Crystal, Symmetry, System, Theory, Result, measured
hexagonal C40 Si2Ti, -, -, DFT-r2SCAN, volume 14.0 Å³/atom, Si2Ti (Fddd): volume = 14.14 Å³/atom (diffraction)
cubic BiLiPd, No. 216, -, linear response in PBEsol, electron-phonon coupling λ 0.55, -
Rb2ZrS3, Cmcm, -, r²SCAN+rVV10, largest Brillouin figure n⁷p²/ρv 908.2 10⁻⁹ m² s/kg; change of the mean refractive index with pressure 29.68 10⁻³ per GPa; largest acousto-optic figure of merit for longitudinal sound 65.3 10⁻¹⁵ s³/kg, -
trigonal CaClI, No. 156, -, DFT-r2SCAN, density 3.17 g/cm³; energy above competing phases 31 meV/atom; cohesive energy 3.82 eV/atom, -
tetragonal AcLaO2Te, No. 107, -, DD-r²SCANH with spin-orbit coupling, theoretical band gap 3.19 eV, -
orthorhombic AlCsO4Ti, No. 44, -, DFT-HSE06, theoretical least direct gap 5.84 eV, -
rhombohedral Ag3B6IO10, No. 160, "gap: HSE06, wavelength: 532, thickness: 500", "an independent-particle absorption spectrum (r²SCAN, shifted to HSE06's gap)", theoretical height of the onset of absorption above the band gap 0.72 eV; spread of the onset of absorption between polarisations 0.02 eV; absorption coefficient at 532 nm 0.00 per μm; limiting solar efficiency of a film 500 nm thick 0.0 %; refractive index at 532 nm 1.90; birefringence at 532 nm 0.094, -
triclinic CaP3, No. 2, -, DFT-r2SCAN, volume 20.3 Å³/atom, -
tetragonal LiSbSn, No. 129, -, DFT-r2SCAN, energy of formation -0.28 eV/atom, -
tetragonal In2ZnZr, No. 123, -, DFT-PBEsol, resistivity at 300 K of a square wire 8 nm wide 31.3 μΩ cm, -
BaBO2(OH), P21/c, -, DFT-HSE06, theoretical band gap 6.44 eV, -
triclinic I2Rb, No. 2, -, DFT-r2SCAN, density-of-states mass of the electrons 2.74 mₑ; electron mass in the lightest direction 0.09 mₑ; electrons' distance to the next band at their edge 0.13 eV; density-of-states mass of the holes 4.03 mₑ; hole mass in the lightest direction 1.10 mₑ; holes' distance to the next band at their edge 0.07 eV, -
hexagonal CuLuSi, No. 194, -, "PBEsol, harmonic", "lowest optical phonon at Γ (negative if imaginary) by PBEsol -77 cm⁻¹; highest phonon at Γ without the LO shift by PBEsol 355 cm⁻¹; lowest phonon among the waves that double the cell (negative if imaginary) by PBEsol 19 cm⁻¹; most imaginary phonon (negative, or 0 if there is none) by PBEsol -77 cm⁻¹; top of the phonon spectrum by PBEsol 370 cm⁻¹", -
orthorhombic S3Zn, No. 43, -, DFT-r2SCAN, density 3.21 g/cm³; cohesive energy 2.81 eV/atom, -
triclinic F3INaSb, No. 2, -, DFT-r2SCAN, volume 20.5 Å³/atom, -
tetragonal AcGaO3, No. 140, -, DFT-r2SCAN, net moment 0.00 μB/atom, -